Computed values

Task: estimate the r2SCAN+D3(BJ) result for Li2CdSiSe4 [I-4].
Answer: me* 0.29 m_e

As measured, unstrained WP2 (C2/m) has a highest zone-centre phonon of 508 cm⁻¹ (single crystal, Raman scattering).
Task: estimate the DFT (r2SCAN) result for WP2 [C2/m] (-1.5% biaxial strain in the (100) plane) (remark: without LO-TO splitting).
Answer: ω_max(Γ) 486 cm-1

Task: estimate the DFT (r2SCAN) result for the Ti-Co-Cu compound Ti4Co3Cu [Pmmm] (remark: doubtful).
Answer: enthalpy of formation -0.33 eV per atom

Q: What does AFQMC give for GeC [Imm2]?
A: The cohesive energy of the solid is 5.223 eV per atom.

Task: estimate the DFT (PBEsol) result for ordered GaP0.25As0.25Sb0.5 [Pmm2].
Answer: compression modulus 61 GPa

Q: What does SevenNet-l3i5 (machine-learned potential) give for CsCl-type PdIn (uniaxial [110] strain of +0.8%)?
A: The ΔE vs. the undeformed cell is -0.010 meV/atom and the tension-positive uniaxial stress is -0.045 GPa.

Q: What does hybrid DFT (HSE06) give for TaMo4VC3 (tantalum molybdenum vanadium carbide) [P3m1]?
A: The computed energy gap is 0.00 eV.

Q: What does HSEsol give for ordered Mg0.5Zn1.5Pd [P6/mmm]?
A: The lowest zone-center optical phonon frequency (negative if imaginary) is 30.74 cm-1.

Task: estimate the hybrid DFT (HSE06) result for Na2MoO2Te2 [C2/c].
Answer: enthalpy of formation -1.21 eV per atom

Experiment gives Mo2N (I41/amd) a volume of 11.76 Å³/atom (diffraction).
Task: estimate the TM result for Mo2N (molybdenum nitride) [P63/mmc].
Answer: volume per atom 12.0 Å³/atom

Q: What does DFT (PBEsol) give for K2SrCd2S4 [C2/m]?
A: The enthalpy of formation is -1.18 eV per atom.

Task: estimate the hybrid DFT (HSE06) result for HgCd5S4Te2 [R3].
Answer: enthalpy of formation -0.60 eV per atom

Task: estimate the hybrid DFT (HSE06) result for Ba2BiSbO6 [R-3] (-1% biaxial strain in the (0001) plane).
Answer: computed energy gap 2.86 eV

Q: What does DFT (r2SCAN) give for GaB2P3 [P3m1]?
A: The me* is 0.33 m_e.

Task: estimate the DFT (r2SCAN) result for Sc2InAl3N6 [P-3m1] (-0.8% biaxial strain in the (0001) plane) (remark: without LO-TO splitting).
Answer: ω_max(Γ) 770 cm-1

Q: What does DFT (r2SCAN) give for ordered Ba0.5Sr0.5ZrO3 [Imm2] (constrained to the BaSrPb2O6 lattice) (remark: without LO-TO splitting)?
A: The ω_max(Γ) is 734 cm-1.

Task: estimate the LDA+U result for SrMnF6 (strontium manganese fluoride) [R-3m].
Answer: net magnetization 0.38 μ_B/atom

Task: estimate the HISS result for the Sr-Rh-Ga compound SrRhGa [P4/nmm] (+1.5% isotropic strain within the (001) plane).
Answer: density of states N(E) averaged over approximately EF ± 0.2 eV 0.131 states/eV per atom, ΔE vs. the undeformed cell 4.705 meV/atom and mean biaxial stress (tension positive) 2.080 GPa

Q: What does DFT-LDA give for ordered HgS0.25Se0.5Te0.25 [Pmm2]?
A: The compression modulus is 55 GPa.

Task: estimate the r2SCAN+SOC result for BaPtAl3 [I4mm] (on the lattice of BaPtSi3).
Answer: density of states N(E) averaged over approximately EF ± 0.2 eV 0.542 states/eV per atom

Task: estimate the DFT (PBEsol) result for Cd3HgTe4 [Pm].
Answer: volume per atom 34.3 Å³/atom

Measurements on unstrained MgTe (β, wurtzite, P63mc) find a static permittivity of 6.1.
Task: estimate the DFT (PBEsol) result for wurtzite MgTe (+3% [11-20]/[1-100] shear strain).
Answer: εs 8.0

Q: What does rMS-RPBEl give for the In-Ni-Cu compound In2NiCu [P4/mmm]?
A: The density of states N(E) averaged over approximately EF ± 0.2 eV is 0.265 states/eV per atom and the avg. Fermi velocity vF is 9.658 10⁵ m/s.

Task: estimate the PET-OMAD-S (machine-learned potential) result for the W-Rh-Al compound W4RhAl5 [P4/m].
Answer: C11 305.9 GPa, C12 123.3 GPa, C13 148.1 GPa, C33 268.0 GPa and C44 84.75 GPa

Task: estimate the DFT (r2SCAN) result for CuAl3P2Se2 [P-4m2].
Answer: lowest zone-center optical phonon frequency (negative if imaginary) 64.77 cm-1

Q: What does DFT (PBEsol) give for Hf2AlN (hafnium aluminum nitride) [Immm]?
A: The enthalpy of formation is -0.77 eV per atom.

Task: estimate the MACE-MPA-0 (machine-learned potential) result for the Ti-Mo-Al compound TiMoAl2 [Imm2].
Answer: compression modulus 143 GPa

Q: What does hybrid DFT (HSE06) give for SrCdO2 (strontium cadmium oxide) [R-3m]?
A: The computed smallest direct gap is 3.542 eV.

Q: What does MACE-MPA-0 (machine-learned potential) give for GaAlTeSSe [P1]?
A: The compression modulus is 32 GPa.

Q: What does r2SCAN+D3(BJ)-ATM give for K3Mg2F7 (potassium magnesium fluoride) [I4/mmm]?
A: The εs is 5.8.

Task: estimate the PET-MAD-S 1.6 (machine-learned potential) result for Y3PdAl5 [P-62m].
Answer: G_VRH 53.44 GPa, modulus of elasticity (Hill average) 129.6 GPa, C11 130.5 GPa, C12 36.56 GPa, C13 52.62 GPa and C33 133.5 GPa

Task: estimate the DFT (r2SCAN) result for Cd2Zr3O8 (cadmium zirconium oxide) [C2/m] (uniaxial [001] strain of -0.8%).
Answer: unit cell dimension a 10.68 Å, lattice constant b 6.461 Å, unit-cell parameter c 5.491 Å, ρ_calc 5.659 g/cm³, mean nearest-neighbor separation 2.098 Å and shortest O–neighbor distance in the first coordination shell 2.053 Å